First-principles data

In experiments on Ba2ZnS3 (Pnma), the band gap is 3.18 eV (powder, optical absorption spectrum). Within HSE06 hybrid DFT, Ba2ZnS3 (Pnma) is found to have a calculated band gap of 2.94 eV.
Within r2SCAN meta-GGA, Ru3Pt (Imm2) is found to have a transverse speed of sound in a polycrystal of 3.151 km/s and an elastic Debye temperature of 435.7 K.
Within r2SCAN meta-GGA, tetragonal Zn2Cd2S3Se (P4/mmm) is found to have a density of 5.761 g/cm³, a mean distance to the nearest neighbour of 2.665 Å, a lattice constant a of 5.331 Å, a lattice constant c of 5.383 Å and a mean distance from the Zn site to its 6 nearest neighbours of 2.674 Å.
Within DFT (PBEsol), hexagonal Fe3InSn2 intermetallic (P6/mmm) (remark: not the ground state) is found to have a longitudinal speed of sound in a polycrystal of 4.987 km/s, a transverse speed of sound in a polycrystal of 2.831 km/s and an elastic Debye temperature of 363.3 K.
trigonal BaHfAs2O8 (P-3m1) was studied in DFT-LDA, where its hole mass (harmonic mean over directions) equals 1.851 m_e.
rock-salt cadmium oxide ((001)-plane biaxial strain: +1.6%) was studied in SevenNet-l3i5 (machine-learned potential), where its energy relative to the unstrained cell equals 3.350 meV/atom and its mean in-plane stress, positive in tension equals 2.354 GPa.
Within HLE16, monoclinic C6H14Se5 (C2) (pressure: 3 GPa) is found to have a calculated smallest direct gap of 3.670 eV.
BaSrTiS4 (I4mm) (on the lattice of BaSrZrS4) was studied in HSE06 hybrid DFT, where its mean distance to the nearest neighbour equals 2.644 Å and its mean distance from the Ti site to its 6 nearest neighbours equals 2.462 Å.
orthorhombic CdZn4S2Se3 (Imm2) ((100)-plane biaxial strain: -2%) was studied in DFT (PBEsol), where its volume equals 21.6 Å³/atom.
Within DFT (PBEsol), rhombohedral beryllium mercury zinc selenide (BeHg2Zn2Se5) (R3m) is found to have an elastic constant C44 of 19.43 GPa, a Poisson's ratio (Hill average) of 0.338, a longitudinal speed of sound in a polycrystal of 3.648 km/s, a transverse speed of sound in a polycrystal of 1.806 km/s and an elastic Debye temperature of 210.2 K.
orthorhombic cadmium lead magnesium oxide (CdPbMg2O4) (Pmm2) was studied in HSE06 hybrid DFT, where its calculated band gap equals 2.15 eV.
Within DFT (PBEsol), monoclinic yttrium scandium aluminum nitride (Y2ScAlN4) (C2/m) (+1% [010] uniaxial strain) is found to have an energy relative to the unstrained cell of 1.042 meV/atom and a uniaxial stress, positive in tension of 2.786 GPa.
Mg2HfIn (P4/mmm) was studied in HSE06 hybrid DFT, where its elastic constant C13 equals 40.02 GPa, its elastic constant C33 equals 118.3 GPa, its elastic constant C44 equals 58.67 GPa, its Poisson's ratio (Hill average) equals 0.223, its longitudinal speed of sound in a polycrystal equals 4.514 km/s and its transverse speed of sound in a polycrystal equals 2.695 km/s.
Within PET-OMAD-S (machine-learned potential), orthorhombic strontium aluminum selenide (Sr2Al2Se5) (Ima2) (remark: without LO-TO splitting) is found to have a highest zone-center phonon frequency of 362 cm-1.
Within DFT (PBEsol), L21 Co2FeAl ((110)-plane biaxial strain: +2.4%) is found to have a volume of 11.5 Å³/atom.
C13H11Br2N2Sb (Cm) (+1.6% biaxial strain in the (001) plane) was studied in GW (G₀W₀@r2SCAN), where its calculated smallest direct gap equals 4.324 eV.